Simulation summary

Within r²SCAN, Hf2RuIr in Cmcm, orthorhombic is found to have a volume-normalized absorption cross section of a small nanosphere in water (400–700 nm) of 11 μm²/μm³ and a volume-normalized absorption cross section of a small nanosphere in water (700–1350 nm) of 5.4 μm²/μm³.
Within r²SCAN+rVV10, Cs3Cu3As2 in R-3m is found to have a formation enthalpy of -0.37 eV/atom.
Sn(AsO4)(OH) in P-1, triclinic was studied in r²SCAN + spin-orbit coupling, where its r2SCAN band gap with spin-orbit coupling equals 3.35 eV.
K2GaB5O10·4H2O in C2221, orthorhombic was studied in r²SCAN, where its electric field gradient (EFG) Vzz at potassium nuclei equals 1.77 ×10²¹ V/m², its asymmetry parameter of the electric field gradient at K equals 0.86, its magnitude of CQ(K) equals 2.57 MHz, its K NQR frequency ν_NQR (highest line) equals 1.44 MHz, its electric field gradient (EFG) Vzz at gallium nuclei equals -1.85 ×10²¹ V/m² and its asymmetry parameter of the electric field gradient at Ga equals 0.25.
Sc3TiSb4 in Cmmm, orthorhombic was studied in r²SCAN, where its resistivity–mean free path product along the worst axis equals 70.7 ×10⁻¹⁶ Ω m².
KTcBrCl6 in C2, monoclinic was studied in r²SCAN+rVV10, where its magnitude of CQ(Tc) equals 25.1 MHz, its Tc NQR frequency ν_NQR (highest line) equals 4.19 MHz, its electric field gradient (EFG) Vzz at bromine nuclei equals 129 ×10²¹ V/m², its asymmetry parameter of the electric field gradient at Br equals 0.02, its magnitude of CQ(Br) equals 965 MHz and its Br NQR frequency ν_NQR (highest line) equals 482 MHz.
Within r²SCAN, Mg2Rh2Al in P4/mbm, tetragonal is found to have an electron occupation of the 4d subshell per rhodium atom of 8.7, a centre of gravity of the occupied Rh 4d states with respect to the Fermi energy of -2.69 eV, an electron occupation of the 3p subshell per aluminum atom of 2.4 and a centre of gravity of the occupied Al 3p states with respect to the Fermi energy of -3.38 eV.
RbFeF3 in Cmmm, orthorhombic was studied in r²SCAN+U, where its volume equals 14.5 A^3/atom.
Within r²SCAN, Sr2RhH7 in C2/c, monoclinic is found to have a me* of 1.60 m0.
Within r²SCAN shifted to the HSE06 gap, Sr2(OH)2ICl in P3m1 is found to have an ordinary-ray index of refraction at a wavelength of 589 nm of 1.77 and an index of refraction for c-polarized light (589 nm) of 1.79.
Within r²SCAN, V4Mo4Cr in I4/mmm is found to have a bulk modulus B0 of 211 GPa.
Within r²SCAN+rVV10, C6H5IO in P21/c, monoclinic is found to have a hole effective mass along [001] of 0.80 m0 and a hole effective mass along the b axis of 3.0 m0.
Within r²SCAN, Sc3Ru2Cu in Cmmm, orthorhombic is found to have an optical reflectivity R at 450 nm of 41 %, an optical reflectivity R at 550 nm of 45 %, an optical reflectivity R at 633 nm of 47 % and an optical reflectivity R at 650 nm of 47 %.
Cu3ScSe3 in R-3, rhombohedral was studied in r²SCAN shifted to the HSE06 gap, where its ordinary-ray index of refraction at a wavelength of 589 nm equals 3.97 and its index of refraction for c-polarized light (589 nm) equals 3.93.
Ca2Fe2Ge2C in C2/m, monoclinic was studied in r²SCAN, where its logarithmic volume derivative of the magnetic moment equals 1.46 and its inverse volume compressibility equals 74.2 GPa.
Within r²SCAN, La2MgRh3Ga4 in P-4m2 is found to have an electron occupation of the 5d subshell per lanthanum atom of 2.1, a centre of gravity of the occupied La 5d states with respect to the Fermi energy of -2.45 eV, an electron occupation of the 4f subshell per lanthanum atom of 0.2, a centre of gravity of the occupied La 4f states with respect to the Fermi energy of -1.65 eV, an electron occupation of the 4d subshell per rhodium atom of 8.4 and a centre of gravity of the occupied Rh 4d states with respect to the Fermi energy of -2.37 eV.
Within r²SCAN+rVV10, Na2B2O4(OH)4·6H2O in P-1, triclinic is found to have a formation energy relative to the convex hull of 40 meV per atom, an atomization energy per atom of 4.02 eV/atom and a theoretical density of 1.84 g/cc. In experiments on Na2B2O4(OH)4·6H2O (P-1), the density is 1.7 g/cm³.
Bi3SnSe6 in P21/m, monoclinic was studied in r²SCAN+rVV10, where its nearest-neighbour bond length d(Sn–Se) equals 2.68 Å and its nearest-neighbour bond length d(Bi–Se) equals 2.74 Å.
Within r²SCAN, SrPd4SbAs2 in P4/mmm is found to have an electron occupation of the 4d subshell per palladium atom of 9.4, a centre of gravity of the occupied Pd 4d states with respect to the Fermi energy of -3.23 eV, an electron occupation of the 5s subshell per antimony atom of 1.6, a centre of gravity of the occupied Sb 5s states with respect to the Fermi energy of -10.22 eV, an electron occupation of the 5p subshell per antimony atom of 3.3 and a centre of gravity of the occupied Sb 5p states with respect to the Fermi energy of -4.25 eV.
zirconium titanate in P21/c, monoclinic was studied in r²SCAN, where its bulk modulus B0 equals 219 GPa. Experiment gives ZrTiO4 (columbite-type (alpha-PbO2), disordered cations, Pbcn) a bulk modulus of 144 GPa (ceramic, 300 K, high-pressure x-ray diffraction).
Ca4BiI5 in C2/m, monoclinic was studied in r²SCAN+rVV10, where its average volume of calcium atoms by Bader partitioning equals 15.1 Å3, its average volume of bismuth atoms by Bader partitioning equals 53.1 Å3 and its average volume of iodine atoms by Bader partitioning equals 53.2 Å3.
Sc5Ir4Au in P4/mmm, tetragonal was studied in r²SCAN, where its hyperbolic window width equals 0.00 eV and its avg. Im ε_inter for λ from 800 to 2500 nm equals 51.
CoNi2Pt6 in Fmmm was studied in r²SCAN, where its resistivity–mean free path product along the worst axis equals 9.11 ×10⁻¹⁶ Ω m² and its current spin polarization equals 35 %.
CaIrZnSn in C2/m, monoclinic was studied in r²SCAN, where its average QTAIM charge of Ca equals 1.40 e, its average QTAIM charge of Ir equals -1.60 e, its average QTAIM charge of Zn equals 0.04 e and its average QTAIM charge of Sn equals 0.15 e.
NpAm6O12 in R-3, rhombohedral was studied in r²SCAN, where its effective density of states in the valence band at 300 K equals 5.6e+20 cm⁻³, its E(VB) − E(VB−1) in the spin channel of the valence-band maximum equals 0.02 eV and its absolute VBM↑–VBM↓ separation equals 2.85 eV.
CaPd6Sb4 in P-6m2, hexagonal was studied in r²SCAN, where its average QTAIM charge of Ca equals 1.41 e, its average QTAIM charge of Pd equals -0.37 e and its average QTAIM charge of Sb equals 0.19 e.
Within r²SCAN+rVV10, SrPdBi2 in P4/nmm, tetragonal is found to have an imaginary part of the dielectric constant due to interband transitions at 3 eV of 7.3 and an imaginary part of the dielectric constant due to interband transitions at 5 eV of 6.7.
Cd4MnSeS4 in I-4, tetragonal was studied in r²SCAN+rVV10, where its calculated bandgap equals 1.49 eV.
Tl2TeBr2Cl4 in I4/m, tetragonal was studied in r²SCAN+rVV10, where its ΔE(VB1–VB2) equals 0.94 eV.
Within r²SCAN shifted to the HSE06 gap, Ca4YbO(BO3)3 in Cm, monoclinic is found to have a n at 589 nm along the indicatrix axis 21° from the crystallographic c axis of 1.63, a nb(589 nm) of 1.64 and a real part of the refractive index at 589 nm with the electric field 32° off the a axis of 1.65.
C14H8Cl2N4O2 in C2/m, monoclinic was studied in r²SCAN+rVV10, where its formation enthalpy equals -0.08 eV/atom.
Within r²SCAN, VPd12Al3 in P4/mmm is found to have a largest local spin moment inside an integration sphere of 1.46 μB.